DFT results

With r2SCAN+U, we obtain for CoMnIn2O6 in R3, No. 146 a mean atomic volume of 11.1 Å3/atom.

With r2SCAN+rVV10, we obtain for Cs2HfGe2O6 in R-3m, No. 166 a mean atomic volume of 16.2 Å3/atom.

With r2SCAN meta-GGA, we obtain for MoPt2-type CrNi2 in Immm a mean atomic volume of 11.1 Å3/atom.

Calculations on silicon telluride in R3, No. 146 with HSE06 hybrid DFT yield a mean atomic volume of 47.1 Å3/atom.

With r2SCAN meta-GGA, we obtain for Pd3AuSb6Te2 in R-3, No. 148 a mean atomic volume of 24.0 Å3/atom.

Calculations on MoO3 in R3c with r2SCAN+U yield a mean atomic volume of 13.4 Å3/atom. When MoO3 (Pnma) is measured, the volume is 12.69 Å³/atom (diffraction).

With r2SCAN+U, we obtain for Ni5Ge4O13 in C2 a mean atomic volume of 11.4 Å3/atom.

Calculations on Hf11C8Cl6 in P3m1, No. 156 with r2SCAN meta-GGA yield a mean atomic volume of 16.0 Å3/atom.

Calculations on Ba8Al16O31 in P312, No. 149 with r2SCAN meta-GGA yield a mean atomic volume of 15.1 Å3/atom.

Calculations on Li2PtAl3O6 in R-3m, No. 166 with DFT (PBEsol) yield a mean atomic volume of 8.8 Å3/atom.

Calculations on Co4Mn5O10 in Cc, No. 9 with r2SCAN+U yield a mean atomic volume of 11.9 Å3/atom.

Calculations on V5MoSi2 in P-4m2, No. 115 with r2SCAN meta-GGA yield a mean atomic volume of 13.1 Å3/atom.

With r2SCAN meta-GGA, we obtain for Au4Cd3Zn in Cmmm a mean atomic volume of 18.0 Å3/atom.

Calculations on NbMoN in I4_1md, No. 109 with r2SCAN meta-GGA yield a mean atomic volume of 12.6 Å3/atom.

Calculations on BaCu14O8 in C2/c, No. 15 with r2SCAN+U yield a mean atomic volume of 14.2 Å3/atom.

With r2SCAN meta-GGA, we obtain for RbNb3Se3 in P2_1/m, No. 11 a mean atomic volume of 26.2 Å3/atom.

With r2SCAN meta-GGA, we obtain for Ca3C6P2 in P-3m1, No. 164 a mean atomic volume of 16.3 Å3/atom.

Calculations on Hf2MoC3 in P63/mmc with r2SCAN meta-GGA yield a mean atomic volume of 11.6 Å3/atom.

Calculations on InSnS2 in R-3m with DFT (PBEsol) yield a mean atomic volume of 22.7 Å3/atom.

Calculations on Y2Be3B6O15 in Cc, No. 9 with r2SCAN+rVV10 yield a mean atomic volume of 8.0 Å3/atom.

With HSE06 hybrid DFT, we obtain for LiBe2InTe4 in I-42m a mean atomic volume of 27.0 Å3/atom.

Calculations on FePd6 in C2/m with r2SCAN meta-GGA yield a mean atomic volume of 14.6 Å3/atom.

Calculations on Cs2Se2S in Pmc2_1, No. 26 with r2SCAN meta-GGA yield a mean atomic volume of 37.5 Å3/atom.

Calculations on Pt8Ir2Te3Se17 in Pm, No. 6 with r2SCAN meta-GGA yield a mean atomic volume of 23.6 Å3/atom.

Calculations on silicon nitride in P2/m, No. 10 with r2SCAN meta-GGA yield a mean atomic volume of 11.2 Å3/atom. Measurements on Si3N4 (P63/m) find a volume of 10.40 Å³/atom (295 K, diffraction).

Calculations on Cs2HgCd2Te3S in C2 with r2SCAN meta-GGA yield a mean atomic volume of 37.6 Å3/atom.

With r2SCAN meta-GGA, we obtain for ZrSBr in F-43m, No. 216 a mean atomic volume of 25.8 Å3/atom.

Calculations on Tl2BaSnTe4 in P-421c with r2SCAN+rVV10 yield a mean atomic volume of 35.3 Å3/atom.

With HSEsol, we obtain for Li2TaNbRh2In2 in I-42d a mean atomic volume of 15.1 Å3/atom.

With r2SCAN meta-GGA, we obtain for LiAgSb in F-43m a mean atomic volume of 21.6 Å3/atom.

With r2SCAN+rVV10, we obtain for GeAs4 in R-3m, No. 166 a mean atomic volume of 19.4 Å3/atom.

With HSE06 hybrid DFT, we obtain for CdZnSeS in R3m a mean atomic volume of 24.3 Å3/atom.